Computed values

crystal & space group & method & bulk elastic modulus [GPa] & measured \\
\hline
MnSb$_{4}$O$_{12}$ & P1 & r2SCAN+U & 126 & - \\
TiNiSi-type MnNiSi & - & r2SCAN & 157 & - \\
NiAsO$_{4}$ & I4$_{1}$md & r2SCAN+U & 190 & - \\
NaFe$_{4}$As$_{12}$ & Im$\bar{3}$ & r2SCAN & 105 & - \\
Zn4TeSe3 & P-43m & r2SCAN+rVV10 & 63 & - \\
AlB2-type CrB2 & P6/mmm & r2SCAN & 227 & bulk modulus = 228 GPa \\
Tm$_{2}$Fe$_{17}$C$_{3}$ & R$\bar{3}$m & r2SCAN & 156 & - \\
CuIn$_{2}$AsSe$_{2}$ & I$\bar{4}$m2 & r2SCAN+rVV10 & 63 & - \\
Y$_{2}$TeSe$_{2}$ & Immm & r2SCAN+rVV10 & 44 & - \\
SrBi$_{6}$V$_{4}$O$_{20}$ & P$\bar{1}$ & r2SCAN & 50 & - \\
MgCrF6 & R-3 & r2SCAN & 28 & - \\
RbSnS$_{3}$ & P$\bar{1}$ & r2SCAN+rVV10 & 21 & - \\